Task: estimate the r2SCAN result for the Pb_In defect (10-fold site) in NiIn₅ (space group I4/mcm, tetragonal) (1 of 20 replaced).
Answer: substitution energy 0.6 eV

Task: estimate the HSE06 result for a (110) slab of BeSnSb₂ (space group I4̄2d, tetragonal) (slab thickness = 6.4 Å).
Answer: calculated band gap 0.0 eV

Q: What does r2SCAN give for a neutral Ni interstitial in TiMoNi4Si9 (space group Cm) (45-atom cell)?
A: The density of states within about 0.4 eV of the Fermi level is 0.339 states/eV per atom.

Q: What does HSE06 give for a (001) thin film of NiAu₂ (~13 Å thick, outermost Au replaced by Ag) (remark: doubtful)?
A: The work function is 4.0 eV.

Task: estimate the HSE06 result for the neutral Os_Li defect (6-fold site) in Li₄OsH₆ (space group R3̄c, rhombohedral) (supercell size: 44 atoms).
Answer: calculated widest gap near the Fermi level 1.223 eV, calculated gap between filled and empty levels 0.963 eV, net spin moment of the cell 1 μB and largest spin moment on one atom 0.630 μB

Q: What does LDA give for a (112̄0) slab of Ti₂V₂CN₃ (space group R3̄m, rhombohedral) (slab thickness = 5.9 Å)?
A: The density of states within about 0.2 eV of the Fermi level is 0.513 states/eV per atom.

Task: estimate the SOGGA result for the neutral Al_Ti defect in TiMo₅PtAl (space group Pmm2, orthorhombic) (supercell size: 32 atoms).
Answer: density of states within about 0.4 eV of the Fermi level 0.879 states/eV per atom

Task: estimate the HSE06 result for Ti2NbMoSe8 (space group Cm).
Answer: largest spin moment on one atom 0.483 μB

Task: estimate the HSE06 result for a (100) slab of SrMgAu₅ (space group I4̄m2, tetragonal) (slab thickness = 3.6 Å) (remark: doubtful: it includes the strain energy of another functional's geometry).
Answer: surface energy 0.9 J/m²

Task: estimate the HSE06 result for a (010) slab of Sc₆Sb₅Te (space group C2/m, monoclinic) (slab thickness = 6.2 Å).
Answer: calculated band gap 0.0 eV

Task: estimate the EAM (force field) result for Pt₇Ag₅ (space group C2/m, monoclinic).
Answer: lowest optical phonon at the zone centre (negative if imaginary) 63.51 cm⁻¹

Q: What does r2SCAN give for WTiO₄ (space group I4̄m2, tetragonal)?
A: The lattice constant a is 3.902 Å and the lattice constant c is 8.617 Å.

Q: What does PBEsol give for the Hf_Sc defect in ScPdNiGa (space group F4̄3m, cubic) (1 of 8 replaced)?
A: The substitution energy is 0.3 eV.

In experiments on undoped SrTiO3 (I4/mcm), the band gap is 3.2 eV (single crystal, 4.2 K, spectroscopic ellipsometry).
Q: What does PBEsol give for N substituting for O (6-fold site) in tetragonal SrTiO3 (space group I4/mcm) (4.17% N)?
A: The calculated widest gap near the Fermi level is 1.480 eV and the calculated gap between filled and empty levels is 0.000 eV.

Task: estimate the HSE06 result for the Fe_Ti defect in monoclinic Ba₂TiO₄ (1 of 4 replaced).
Answer: substitution energy 6.2 eV

Task: estimate the HSE06 result for the neutral V_Ba defect in Ba₄ScBi₃O₁₂ (space group Im3̄m, cubic) (supercell size: 40 atoms) (remark: doubtful: the cell's symmetry or starting geometry may have kept it from a lower structure).
Answer: density of states within about 0.4 eV of the Fermi level 0.103 states/eV per atom

Task: estimate the LDA result for a (010) slab of La₂AlSi (space group Amm2, orthorhombic) (slab thickness = 4.5 Å) (remark: doubtful: it includes the strain energy of another functional's geometry).
Answer: surface energy 1.2 J/m²

Q: What does r²SCAN+SOC give for MgIrZn₂O₆ (space group R3, rhombohedral)?
A: The density of states within about 0.4 eV of the Fermi level is 0.443 states/eV per atom.

Task: estimate the r2SCAN result for a neutral Au interstitial in Sr2Au3Sn4Ge (space group P-4m2) (30-atom cell, from the pure elements).
Answer: formation energy 0.9 eV

Task: estimate the LDA result for a (110) slab of MoCr₄ (space group I4/m, tetragonal) (slab thickness = 9.1 Å).
Answer: density of states within about 0.2 eV of the Fermi level 0.803 states/eV per atom

Measurements on IrSbS (P213) find a = 6.036 Å (pyrite type, 298 K, ordered) and a density of 10.45 g/cm³ (pyrite type, 298 K, ordered, X-ray density).
Q: What does HSE06 give for tolovkite (IrSbS) (space group P2₁3, cubic)?
A: The lattice constant a is 6.035 Å, the density is 10.46 g/cm³, the mean distance to the nearest neighbour is 2.463 Å and the mean distance from Sb to its 4 nearest neighbours is 2.558 Å.

Q: What does PBEsol give for a (0001) thin film of CoNi₂ (~12 Å slab cut parallel to {111} of the cubic parent structure, with Pt occupying the outermost Ni sites)?
A: The work function is 5.3 eV.

Q: What does r2SCAN give for H substituting for N in theta-TaN (space group P-6m2) (5.56% H)?
A: The density of states within about 0.4 eV of the Fermi level is 0.206 states/eV per atom.

Q: What does TASK give for the (100) surface of Ti2Al3 (space group I4/mmm) (8.3 Å film)?
A: The work function is 3.3 eV.

Task: estimate the rVV10 result for a neutral Zr-on-Ta antisite (site 2 of 2) in ZrTa3C4 (space group I4/mmm) (40-atom cell).
Answer: density of states within about 0.4 eV of the Fermi level 0.291 states/eV per atom

Q: What does r2SCAN give for the Ge_Ga defect (4-fold site) in CaCoGa₄ (space group Cmcm, orthorhombic) (x_Ge = 12.5%)?
A: The density of states within about 0.4 eV of the Fermi level is 0.418 states/eV per atom.

Task: estimate the r2SCAN result for a (100) slab of MgScHf (space group P4/nmm, tetragonal) (slab thickness = 11.1 Å).
Answer: surface energy 1.4 J/m²

Task: estimate the r2SCAN result for a (110) slab of MgY₂ (space group P4/mmm, tetragonal) (slab thickness = 10.3 Å).
Answer: surface energy 1.0 J/m²

Q: What does HSE12 give for the As_Si defect in BaRh₄Si₄ (space group I4/m, tetragonal) (1 of 12 replaced)?
A: The density of states within about 0.4 eV of the Fermi level is 0.231 states/eV per atom.

Q: What does LDA give for a (100) slab of ordered InP₀.₂As₀.₆Sb₀.₂ (space group Imm2, orthorhombic) (slab thickness = 8.7 Å) (remark: doubtful: it includes the strain energy of another functional's geometry)?
A: The surface energy is 0.6 J/m².

Task: estimate the HSE06 result for Pb4SnSSe4 (space group I4/m).
Answer: calculated band gap 0.6 eV

Q: What does r²SCAN+SOC give for a (100) slab of SrZn₂InGa (space group I4mm, tetragonal) (slab thickness = 4.4 Å)?
A: The work function is 3.5 eV.